Simulation summary

Compound; Symmetry; Case; measured; Functional; Result
Zr₂HfO₆; Immm, #71; -; -; SevenNet-0 (machine-learned potential); volume 11.2 Å³ per atom
BaSnS₂; R3̄m, #166; -; BaSnS2 (monoclinic, P21/c): Debye temperature = 198 K (powder, calorimetric, heat capacity); PBEsol; "elastic stiffness c33 77.94 GPa; elastic stiffness c44 40.91 GPa; VRH Poisson's ratio 0.288; longitudinal wave speed cL in a polycrystal 4.310 km s⁻¹; polycrystalline transverse sound velocity 2.353 km s⁻¹; elastic-constant Debye temperature TD 256.8 K"
Na₂HgO₂; I4/mmm, #139; +0.8% (001) biaxial strain; unstrained Na2HgO2 (I4/mmm): volume = 15.58 Å³/atom (diffraction); PBE; volume 16.5 Å³ per atom
ScYAl₂O₆; Fm3̄m, #225; -; -; PBEsol; reciprocal of the direction-averaged inverse hole effective mass 0.658 m0
NbWTe4; -; sheet; -; PBEsol; heat of formation -0.24 eV per atom
SnSi₇C₈; Cm, #8; -0.5% (001) biaxial strain; -; PBEsol; volume 10.9 Å³ per atom
Al₂PAs; P3m1, #156; +2.4% (0001) biaxial strain; -; LDA; "energy relative to the unstrained structure 13.31 meV/atom; direction-averaged in-plane stress σip (positive for tension) 4.059 GPa"
InGaAsP; Cm, #8; -; -; PBEsol; "a 13.56 Å; cell length b 4.076 Å; c-axis length 7.060 Å; mass density 5.019 g/cm3; avg. NN distance rNN 2.439 Å; conventional unit-cell parameter β 100.0 degrees"
W2Mo2SeTe7; Pm; -0.5% uniaxial strain along [010]; -; HSE06@PBE; calculated band gap 1.16 eV
MnFePt6; P4/mmm; +1.6% biaxial strain in the (100) plane, other dimensions held; -; PBEsol; net magnetization 1.11 μB/atom
Ga2AsBi; P-4m2; -2.25% biaxial strain in the (110) plane; -; PBE; wavenumber of the lowest-lying optical phonon at the Brillouin zone centre (negative if imaginary) 41.43 cm^-1
TiSi₃O₈; P2/m, #10; -; -; PBE; incompressibility 251 GPa
TaNbO₄; Cmmm, #65; -; -; PET-OMat-S (machine-learned potential); incompressibility 231 GPa
rock-salt ZnS; Fm-3m; -; -; PET-OMAD-S (machine-learned potential); total energy with respect to the P63mc structure (form 1) 269.8 meV/atom
Sc₂InN₃; P4/mmm, #123; uniaxial strain ∥ [001]: +4.5%, transverse dimensions constant; -; r2SCAN; calculated band gap 0.70 eV
Ga₅P₂As₂Sb; Imm2, #44; -; -; PBEsol; wavenumber of the lowest-lying optical phonon at the Brillouin zone centre (negative if imaginary) 49.24 cm^-1